DFT results

| Formula | Symmetry | System | lab value | Method | Volume [Å³ per atom] |
|---|---|---|---|---|---|
| 2H delafossite CuAlO2 | - | - | volume = 9.99 Å³/atom (diffraction) | PBE | 10.3 |
| SrPbNb2O6 | P4/mmm | - | - | PBEsol | 13.1 |
| KLiNb2O6 | R32 | pressurized to 8 GPa | - | PBEsol | 11.3 |
| orthorhombic PtSi | - | - | volume = 14.79 Å³/atom (diffraction) | PBEsol | 14.9 |